Crystal & Space group & Case & measured & Theory & Volume [Å³/atom] \\
\hline
lead sesquioxide & P2_1/c & at 8 GPa & Pb2O3 (P21/c) at ambient pressure: volume = 15.28 Å³/atom (diffraction) & r²SCAN & 14.5 \\
Cd5ZnSe4Te2 & P3m1 & - & - & PET-OMat-S (machine-learned potential) & 30.9 \\